Calculated properties

When PbHgTe2 (R-3m) (at 3 GPa) is calculated with DFT-LDA, the density of states within about 0.2 eV of the Fermi level is 0.358 states/eV per atom and the mean Fermi velocity is 7.276 10⁵ m/s.
When La2ScFeO6 (P4/mmm) is calculated with r2SCAN meta-GGA, the computed band gap is 0.00 eV.
We ran HSE06@PBE on TlBiTe2 (R-3m) and found that its computed smallest direct gap is 0.723 eV.
When CuIn2 (P-3m1) (at 4 GPa) is calculated with PET-MAD-S 1.6 (machine-learned potential), the volume is 19.1 Å³ per atom.
We ran HSE06@PBE on alpha-germanium nitride and found that its computed band gap is 3.68 eV.
We ran SevenNet-0 (machine-learned potential) on Hf2N2O (I4/mmm) and found that its volume is 17.4 Å³ per atom.
We ran PBEsol+U on HfZrTi2S8 (Pm) and found that its mean electron effective mass is 0.45 electron masses.
When Sc4IrPtGa2 (R-3m) is calculated with PET-OMat-S (machine-learned potential), the lowest optical phonon at the zone centre (negative if imaginary) is 46.22 cm⁻¹.
When Sn2Ge3SiN8 (C2) (+3.6% biaxial strain in the (001) plane, other dimensions held) is calculated with PBE0@PBE, the computed band gap is 2.35 eV.
We ran HSEsol on marcasite-type iron diselenide (remark: doubtful: the k-points may have missed a band edge, or a crossing of bands) and found that its computed band gap is 1.46 eV. In experiments on FeSe2 (Pnnm), the band gap is 0.9 eV.
We ran WC on TaPt3Se8 (P2/m) (+2.4% biaxial strain in the (100) plane) (remark: doubtful: the average over energy may be far from the value at the Fermi level itself, and can even change the other way) and found that its density of states within about 0.4 eV of the Fermi level is 0.389 states/eV per atom.
When CsPt2Se3 (R-3m) (+1% biaxial strain in the (0001) plane, other dimensions held) is calculated with DFT (PBE), the hole mass (harmonic mean over directions) is 1.001 m_e.
When a 2D form of GaS (gallium(II) sulfide) (+1.5% biaxial strain in its plane) is calculated with DFT (PBEsol) (remark: doubtful), the lowest optical phonon at the zone centre (negative if imaginary) is 81.37 cm⁻¹.
We ran PET-MAD-S 1.6 (machine-learned potential) on Li2Pt5Zn5 (Cmm2) and found that its volume is 16.7 Å³ per atom.
We ran r2SCAN meta-GGA on Hf2ZrTiN4 (C2/m) (+3% shear strain between [001] and [010]) and found that its density of states within about 0.2 eV of the Fermi level is 0.360 states/eV per atom, its energy relative to the unstrained cell is 5.401 meV/atom and its shear stress is 5.100 GPa.
We ran r2SCAN meta-GGA on tetra-auricupride (AuCu) (-0.5% biaxial strain in the (001) plane) and found that its density of states within about 0.2 eV of the Fermi level is 0.266 states/eV per atom and its mean in-plane stress, positive in tension is -0.825 GPa.
We ran optB88-vdW on CdI2-type platinum diselenide (remark: doubtful: it relaxed to a cell whose proportions differ from the given one's by over 8%) and found that its density of states within about 0.2 eV of the Fermi level is 0.160 states/eV per atom and its mean Fermi velocity is 3.453 10⁵ m/s.
When Ba2ZrPbO6 (Fm-3m) is calculated with DFT (PBE) (remark: doubtful), the hole mass (harmonic mean over directions) is 1.238 m_e.
When Ag2In3 (P-3m1) is calculated with PBE+D3(BJ), the volume is 23.0 Å³ per atom.
We ran DFT-LDA on B3Sb2As (Imm2) and found that its volume is 16.0 Å³ per atom.
We ran DFT (PBEsol) on TiTaRe2 (Pmmm) (-1% biaxial strain in the (010) plane) and found that its lattice constant a is 3.091 Å, its lattice constant b is 4.395 Å, its lattice constant c is 4.458 Å, its density is 16.48 g/cm³, its mean distance to the nearest neighbour is 2.687 Å and its shortest distance from Ti to its first shell of neighbours is 2.687 Å.
When Sr2ScTaO6 (P4/mmm) is calculated with SevenNet-0 (machine-learned potential), the lowest optical phonon at the zone centre (negative if imaginary) is -69.42 cm⁻¹.
We ran DFT (PBEsol) on In3AlN3As (Pm) and found that its mean distance from the As site to its 4 nearest neighbours is 2.596 Å.
We ran DFT-LDA on Ti4VCN4 (R3m) (+1.5% biaxial strain in the (0001) plane) and found that its volume is 9.3 Å³ per atom.
We ran DFT (PBE) on BAl2N3 (P3m1) and found that its lowest optical phonon at the zone centre (negative if imaginary) is 178.0 cm⁻¹ and its mean electronic relative permittivity is 4.813.
When HfZrNbGeO8 (I-4) is calculated with MACE-MPA-0 (machine-learned potential), the bulk modulus is 197 GPa.
When Fe (iron) (Im-3m) (no spin) is calculated with RPBE, the density of states within about 0.4 eV of the Fermi level is 2.767 states/eV per atom.
When zinc-blende CdS (F-43m) (+0.75% uniaxial strain along [111]) is calculated with revPBE, the computed smallest direct gap is 1.171 eV. In experiments on unstrained CdS (sphalerite, F-43m), the band gap is 2.42 eV (298 K).
We ran DFT-LDA on half-Heusler HfPtSn and found that its volume is 20.5 Å³ per atom. In the lab, it shows a volume of 20.94 Å³/atom (diffraction).
We ran DFT (PBE) on a 2D form of HfTiS2Se2 (+1.5% uniaxial strain along a shortest lattice vector) and found that its computed band gap is 0.19 eV.
We ran PET-OMat-S (machine-learned potential) on Co3Pt2Cu3 (P4mm) and found that its bulk modulus is 172 GPa.
We ran PET-MAD-S 1.6 (machine-learned potential) on TaNbCN (R-3m) (R-3m order with 38% unlike pairs) and found that its volume is 11.1 Å³ per atom.